| compound | space group | system | method | volume per atom [A^3/atom] | experiment |
|---|---|---|---|---|---|
| Ge2Si3 | C2/m | -2% biaxial strain in the (001) plane | r2SCAN | 20.5 | - |
| GeSi2N4 | Pm | -2% biaxial strain in the (100) plane | GFN1-xTB (tight binding) | 11.5 | - |
| Cu5FBr4 | I4/mmm, No. 139 | pressure: 6 GPa | PBEsol | 16.6 | - |
| tellurium | C2/m, No. 12 | - | PBE+D3(BJ) | 31.4 | Te (P3221): volume = 33.77 Å³/atom (diffraction) |
| MnCd3SeTe3 | Amm2, No. 38 | pressure: 4 GPa | PBEsol | 29.2 | - |
| AlGeSiO6 | P2, No. 3 | - | MACE-MPA-0 (machine-learned potential) | 16.1 | - |
| NiCu4 intermetallic | R-3m, No. 166 | uniaxial [0001] strain of -2.4% | PET-OMat-S (machine-learned potential) | 11.4 | - |
| platinum nickel silicide (PtNiSi2) | Pmn2_1, No. 31 | pressure: 3 GPa | PBEsol | 13.2 | - |
| GaY2As3 | Cmcm | at 6 GPa | MACE-MPA-0 (machine-learned potential) | 25.4 | - |
| HfAg5Sn2 intermetallic | Pmm2, No. 25 | +2% equibiaxial strain in (100) | r2SCAN | 19.9 | - |
| boron arsenide | P-6m2, No. 187 | - | GFN1-xTB (tight binding) | 17.3 | BAs (F-43m): volume = 13.63 Å³/atom (diffraction) |
| ordered Ga0.5Al1.5O3 | R3, No. 146 | - | LDA | 8.6 | - |
| Mg3SeTe2 | P3m1, No. 156 | - | PBE+D3(BJ) | 30.4 | - |
| ordered PdGe0.5Si0.5 | Pmma, No. 51 | - | PET-OMat-S (machine-learned potential) | 15.3 | - |
| ordered Ta0.25Nb0.75O2 | Cmmm, No. 65 | uniaxial [001] strain of -0.5% | PBEsol | 11.6 | - |
| iridium | - | - | PBE | 14.5 | volume = 14.15 Å³/atom (diffraction) |